Simulation summary

ordered CdS0.5Se0.5 (space group P3m1, #156) by DFT (LDA) (remark: without LO-TO splitting) -> highest Γ-point phonon frequency 270 1/cm
niobium arsenide Nb5As6 (space group P63/mcm, #193) by DFT-PBEsol -> D(E) averaged from about 0.4 eV below to about 0.4 eV above EF 0.574 states/eV per atom
cadmium tin fluoride CdSnF6 (space group R-3, #148) by DFT (LDA) (remark: doubtful: it relaxed to a cell whose proportions differ from the given one's by over 8%) -> volume 13.3 A^3/atom [lab value: volume 15.06 Å³/atom (diffraction)]
K2Mn2Ge2O7 (space group P-31m, #162) by PBE+U -> volume 13.6 A^3/atom
PbCdSeTe (space group R3m, #160) by DFT-PBEsol -> unit cell dimension a 4.278 angstrom, c lattice constant 20.87 angstrom, calculated density 7.925 g cm⁻³, avg. NN distance rNN 2.945 angstrom
chromium tribromide (CrBr3), sheet by DFT-PBEsol -> calculated energy band gap 1.44 eV
silica (SiO2) (space group Cmcm, #63), +1% biaxial strain in the (100) plane by Tersoff (force field) -> E(ε) − E(0) 1.464 meV per atom, mean biaxial stress (tension positive) 1.207 GPa
ordered Ta0.5Nb0.5P (space group Imm2, #44) by DFT-PBEsol -> lowest optical-branch frequency at the BZ center (negative for an imaginary mode) 159.0 1/cm
Al4PSbAs2 (space group I-4), +2.4% biaxial strain in the (110) plane by DFT-r2SCAN (remark: doubtful) -> CBM effective mass 0.30 m_e
Fe2PtNi9 (space group Cmmm), +1.6% uniaxial strain along [100], other dimensions held by DFT-PBEsol -> net spin moment 0.95 μB per atom
Ti-Cu-Al compound Ti2CuAl (space group Cmmm, #65), at 6 GPa by MACE-MPA-0 (machine-learned potential) -> volume 14.6 A^3/atom
barium zirconium titanium oxide Ba3ZrTi2O9 (space group Amm2, #38), +1% biaxial strain in the (001) plane by DFT-r2SCAN -> CBM effective mass 1.08 m_e
α-gallium phosphate (space group P3121, #152), +2.4% biaxial strain in the (0001) plane by HSE06@PBE -> calculated lowest direct bandgap 6.838 eV [lab value: unstrained GaPO4 (P3121): band gap 7.1 eV]
Ag4Rh2HgSi (space group R3m), on the lattice of Li4Rh2HgSi by DFT-PBE -> calculated energy band gap 0.00 eV
zinc-blende InP (space group F-43m) by DFT-PBE -> volume 26.6 A^3/atom [lab value: volume 25.41 Å³/atom (diffraction)]
NaCsGeCl6 (space group F-43m, #216) by DFT-PBEsol -> bulk modulus B0 16 GPa